First-principles data

formula  space group  case  theory  volume [Å³/atom]  experiment
CaZn2WAs4  I-42m  -  r²SCAN+SOC  25.4  -
orthorhombic MgCdInBi  Pmmm  -  HSE06  25.8  -
tetragonal CaCuMgSi2  I-4m2  -  MS-PBEl  18.8  -
orthorhombic In2Al2NP3  Amm2  -3% equibiaxial strain in (001)  PBEsol+D3(BJ)  19.1  -
orthorhombic VMoPtNi  Pmmm  -  HSEsol  13.0  -
tetragonal Ni2PtCo  P4/mmm  -  SOGGA  11.6  -
cubic In4SbN3  P-43m  -  LDA  19.2  -
hexagonal LaNiSb  P6_3/mmc  -  optB88-vdW  23.9  -
monoclinic lutetium sesquioxide  C2/m  -  AM05  12.8  Lu2O3 (I213): volume 14.02 Å³/atom (diffraction)
orthorhombic Sr3GeO4  Amm2  -  N12-SX  16.5  -
orthorhombic VMoN  Imma  -  WC  11.1  -
Rh4Ni  Immm  -  MACE-MPA-0 (machine-learned potential)  13.7  -
cubic SiGe  I2_13  -  rev-vdW-DF2  19.8  -
ZrMo  P4/nmm  -  HSE03  18.8  -
Rb5AgO2Te  P4/mmm  -  r2SCAN  34.1  -
rhombohedral Ca3Sb2S4Te2  R-3m  -  MACE-MPA-0+D3(BJ) (machine-learned potential)  25.9  -
tetragonal PtAg2Cu4  I4/mmm  -  r2SCAN  15.1  -
monoclinic PoSe2  C2/m  -  HSE06+D3  29.6  -
GaAl2P3  P31m  -  r2SCAN  20.5  -
monoclinic K2NaH3F6  C2/m  -  r2SCAN  14.9  -
triclinic SnPbSe4O12  P-1  -  WC  15.9  -
tetragonal Ba4H4IBr3  I4mm  -  r2SCAN  26.5  -
tetragonal In5As4Sb  I-4m2  -  WC  29.8  -
tetragonal Cu2CdPbS4  I-42m  -  LDA  20.9  -